Simulation summary

| Crystal | Symmetry | Case | Functional | Remark | Result | measured |
|---|---|---|---|---|---|---|
| Ca2Ga2Se5 | P-3m1 | - | M06-SX | - | calculated band gap 1.18 eV | - |
| YScAu2Ge2 | P3m1 | +1.6% biaxial strain in the (0001) plane, other dimensions held | r2SCAN | without LO-TO splitting | highest zone-center phonon 225 cm⁻¹ | - |
| 1T-HfS2 | P-3m1 | +1% uniaxial strain along [1-100] | LDA (VWN) | - | calculated band gap 0.86 eV | unstrained HfS2 (P-3m1): band gap = 1.9 eV |
| GaAl5PAs5 | P3m1 | -1.2% biaxial strain in the (0001) plane | SCAN | - | energy relative to the unstrained cell 3.807 meV/atom; mean in-plane stress, positive in tension -2.287 GPa | - |
| 15R-SiC | R3m | +1.6% uniaxial strain along [11-20] | PBEsol | - | volume 10.4 Å³ per atom | unstrained SiC (P3m1): volume = 10.33 Å³/atom (diffraction) |
| Ba2Zn2AsSbF2 | P4mm | - | LDA | doubtful: it includes the strain energy of another functional's geometry | formation energy -1.90 eV per atom | - |
| Na4ZnAs2 | R-3m | - | DD-RSH-CAM | - | calculated band gap 1.57 eV | - |
| LaRh2Si2C | I4/mmm | - | PBEsol | - | volume 16.0 Å³ per atom | - |
| tetragonal zirconium dioxide | - | strained +1.5% in shear between [100] and [001] | LDA | - | calculated smallest direct gap 3.901 eV | ZrO2 (tetragonal, P42/nmc): smallest direct gap = 5.87 eV (film, nanostructure, 5 nm layers in Al2O3 nanolaminate, Al2O3 absorption subtracted, optical transmission and reflection) |
| NaLiSeO4 | I-4 | - | PBEsol | - | electron effective mass 0.67 electron masses | - |
| LaCoAl5 | P4/mmm | - | M11-L | - | density of states within about 0.2 eV of the Fermi level 0.271 states/eV per atom | - |
| V2W3N5 | P-6m2 | - | PBEsol | - | lowest optical phonon at the zone centre (negative if imaginary) 79.47 cm⁻¹; resistivity from phonons at 300 K (in the basal plane) 18.16 μΩ cm; resistivity from phonons at 300 K (along c) 22.38 μΩ cm; electron-phonon coupling constant λ 0.545; electrons' mean free path at 300 K 5.189 nm | - |
| TiTaNb2 | Fm-3m | - | PBEsol | - | formation energy 0.03 eV per atom | - |
| In6P3As2Sb | Pmm2 | - | PET-MAD-S 1.6 (machine-learned potential) | - | formation energy -0.33 eV per atom | - |
| TiVSi2 | P2/m | - | TM | - | formation energy -0.56 eV per atom | - |
| Ti3S2Se4 | P3m1 | - | BEEF-vdW | - | calculated band gap 0.00 eV | - |
| Bi2O2Se | I4/mmm | - | LDA | - | volume 18.3 Å³ per atom | volume = 18.49 Å³/atom (diffraction) |
| TiAu2Sn | P4/mmm | - | PBEsol | - | elastic constant C13 118.5 GPa; elastic constant C33 185.8 GPa; elastic constant C44 49.23 GPa; Drude plasma energy (mean over directions) 4.278 eV; Drude plasma energy (in the basal plane) 4.044 eV; Drude plasma energy (along c) 4.712 eV | - |
| Ga6N2P3As | P3m1 | under biaxial strain of +1% in the (0001) plane | r²SCAN-L | - | volume 17.9 Å³ per atom | - |
| YCu3P | I4mm | - | LDA | - | calculated band gap 0.00 eV | - |
| SrCaMg4Al2Sn2 | Amm2 | - | BEEF-vdW | - | calculated band gap 0.00 eV | - |
| Sr2LaNbO6 | I4/m | - | PBEsol | doubtful | hole mass (harmonic mean over directions) 2.247 m_e | - |
| V2Pd8NiRu | C2/m | +2.4% uniaxial strain parallel to [010] | BEEF-vdW | - | density of states within about 0.4 eV of the Fermi level 1.153 states/eV per atom | - |
| Hf3TiPd2 | P4mm | -2.4% biaxial strain in the (001) plane | HSE06 | - | volume 18.4 Å³ per atom | - |
| Zr3W2 | I4/mmm | - | PET-OMat-S (machine-learned potential) | - | shear modulus (Hill average) 18.52 GPa; Young's modulus (Hill average) 52.67 GPa; elastic constant C11 160.6 GPa; elastic constant C12 97.35 GPa; elastic constant C13 88.30 GPa; elastic constant C33 144.2 GPa | - |
| In2SnTeO8 | Cmmm | - | PBEsol | - | bulk modulus 168 GPa | - |
| AuInSn | P42/mmc | - | HSE06 | - | calculated band gap 0.00 eV | - |
| germanium carbide (GeC) | P-6m2 | under biaxial strain of -1% in the (0001) plane | LDA | - | energy relative to the unstrained cell 4.466 meV/atom; mean in-plane stress, positive in tension -5.318 GPa | - |
| PtCoNi2Ge2 | P4mm | - | MACE-MPA-0 (machine-learned potential) | - | volume 13.2 Å³ per atom | - |
| Hf6NiGa2 | P-62m | - | HSE12s | - | density of states within about 0.2 eV of the Fermi level 0.689 states/eV per atom | - |
| wolframite InTaO4 | P2/c | - | PET-OMat-S+D3(BJ) (machine-learned potential) | - | mean lattice thermal conductivity at 300 K 11.61 W/(m K); mean lattice thermal conductivity at 300 K with a single isotope of each element 11.62 W/(m K) | - |
| Ag2HgGeTe4 | I-42m | - | PET-OMat-S+D3(BJ) (machine-learned potential) | - | formation energy -0.03 eV per atom | - |